DFT results

At the DFT (PBE) level, MnTi2O4 in Fd-3m shows a density of states within about 0.4 eV of the Fermi level of 0.491 states/eV per atom, a spin polarisation near the Fermi level of -47.02 % and a largest spin moment on one atom of 4.179 μB. At the DFT (PBEsol) level, a neutral O_i center in LaYTa2O8 in P2 (24-atom simulation cell, with respect to the elemental phases) shows a formation energy of 1.2 eV. At the DFT (r2SCAN) level, the (10-10) face of 2H-silicon carbide (5.4 Å layer with hydrogen surface passivation) shows an electron affinity of 1.4 eV. According to DFT-LDA, the (010) surface of Cd3HgTe4 in Cm (4.6 Å film) has an electron affinity of 3.3 eV. According to HSEsol, NaCrSe2 in R-3m has a calculated band gap of 1.3 eV. According to GFN1-xTB (tight binding), an O_N center (site 4 of 4) in alpha-silicon nitride in P31c (1-in-16 replacement) has a calculated widest gap near the Fermi level of 4.486 eV and a calculated gap between filled and empty levels of 0.000 eV. In experiments on undoped Si3N4 (P31c), the optical gap is 5.6 eV (powder, diffuse reflectance edge). According to DFT-LDA, the (100) face of ZrCoNiSi2 in I-4m2 (7.4 Å thick film) has a density of states within about 0.2 eV of the Fermi level of 0.837 states/eV per atom and a largest spin moment on one atom of 0.000 μB. According to HSE06@PBE, a neutral v_O center (site 5 of 6) in MgZn2O3 in P3m1 (36 atoms/cell) has a calculated widest gap near the Fermi level of 2.719 eV and a calculated gap between filled and empty levels of 2.719 eV. When MgZn2O3 (alloy, P63mc) is measured, the band gap is 3.99 eV (film, optical transmission). According to DFT (PBE), the (001) face of ordered CoGe0.5Si0.5 in P2_1 (4.6 Å thick film) has a work function of 4.6 eV. According to DFT (PBE), the (010) face of Ti2N2O in Cc (7.7 Å thick film) has an electron affinity of 4.5 eV. At the DFT (PBEsol) level, SnSiGeC3 in Cm shows a volume of 13 Å³ per atom. According to DFT-LDA, GaAl3AsSb3 in R3m (remark: doubtful: it includes the strain energy of another functional's geometry) has a formation energy of -0.2 eV per atom. At the PBE+D3(BJ) level, the (100) face of AgCuIn2S4 in I-4 (5.6 Å thick film) shows an ionization energy of 5.0 eV. According to DFT (PBEsol), the (11-20) face of ordered Cd0.5Hg0.5S0.5Te0.5 in R3m (4.4 Å thick film) has an ionization energy of 5.5 eV. According to DFT-LDA, the (110) face of chalcopyrite copper indium diselenide (6.1 Å thick film) has an ionization energy of 5.4 eV. Experimentally, CuInSe2 (I-42d) has an ionisation energy of 5.65 eV (single crystal, (011) face, photoelectron spectroscopy). According to DFT-LDA, ordered W0.75Mo0.25STe0.75Se0.25 in Pm (remark: doubtful: it includes the strain energy of another functional's geometry) has a formation energy of -0.6 eV per atom. At the DFT-LDA level, CuZnO2 in P3m1 shows a density of states within about 0.4 eV of the Fermi level of 0.659 states/eV per atom. At the GFN1-xTB (tight binding) level, tungstenite (tungsten disulfide) in P6_3/mmc (ε_biaxial = +2.4%, strain plane (0001)) shows a calculated widest gap near the Fermi level of 1.659 eV and a calculated gap between filled and empty levels of 1.659 eV. Measurements on unstrained WS2 (P63/mmc) find a band gap of 1.49 eV (scanning tunnelling spectroscopy). At the DFT (PBEsol) level, the (110) face of tungsten digermanide (WGe2) in I4/mmm (4.7 Å thick film) shows a surface energy of 1.9 J/m². At the DFT (PBEsol) level, a neutral Ti_Zr center in ordered Zr0.5Ti0.5GeO4 in Immm (48 atoms/cell) shows a mean outward shift of the defect site's first shell of neighbours of -0.099 Å and a largest shift of a host atom of 0.117 Å. According to SevenNet-l3i5 (machine-learned potential), Sc2In2AlN5 in Imm2 has a formation energy of -0.8 eV per atom. At the DFT (r2SCAN) level, the (010) face of FeB-type lanthanum monosilicide (4.0 Å thick film) shows an ionization energy of 2.6 eV. At the rev-vdW-DF2 level, a sheet of WMoSe4 in C2/m (2 layers) shows a calculated band gap of 1.3 eV. As measured, Mo0.5W0.5Se2 (monolayer, P63/mmc) has an optical gap of 1.63 eV (monolayer, 12 K, photoluminescence). At the MACE-MPA-0 (machine-learned potential) level, vacancy-ordered double perovskite cesium hexabromostannate in Fm-3m shows a formation energy of -1.4 eV per atom.